Sn2GeC (P-4m2) was studied in r2SCAN meta-GGA, where its volume equals 22 Å³/atom.
Within PET-OMAD-S (machine-learned potential), GaAl3N4 (No. 215) (biaxial ε∥ = -1%, (001) plane) is found to have a volume of 11 Å³/atom.
Within DFT (PBEsol), Fe3NiB4 (No. 44) (biaxial ε∥ = +2.4%, (010) plane) is found to have a volume of 8 Å³/atom.
NaCdSb (No. 129) was studied in DFT (PBEsol), where its volume equals 27 Å³/atom.
Within DFT (PBEsol), TaNbAs2 (No. 44) (biaxial ε∥ = +0.5%, (001) plane) is found to have a volume of 17 Å³/atom.
Within r2SCAN meta-GGA, Sc2TaVO8 (No. 82) (biaxial ε∥ = +3%, (001) plane) is found to have a volume of 11 Å³/atom.
Within DFT (PBE), NaBiTi2O6 (No. 12) (biaxial ε∥ = -1%, (100) plane) is found to have a volume of 16 Å³/atom.
In experiments on unstrained BaNiS2 (P4/nmm), the volume is 21.82 Å³/atom (diffraction). BaNiS2 (P4/nmm) (-2% uniaxial strain along [110]) was studied in PET-MAD-S 1.6 (machine-learned potential), where its volume equals 21 Å³/atom.
Sb10Se3 (R-3m) was studied in vdW-DF-C09, where its volume equals 29 Å³/atom.
Ba3ZrSn2O9 (No. 123) (under uniaxial strain of +1% in the [001] direction) was studied in rigid-ion Morse (force field), where its volume equals 14 Å³/atom.
Within PET-OMAD-S (machine-learned potential), MgCo6Ge3Si3 (No. 187) is found to have a volume of 12 Å³/atom.
Within DFT (PBEsol), Mn2HgS3 (No. 156) is found to have a volume of 23 Å³/atom.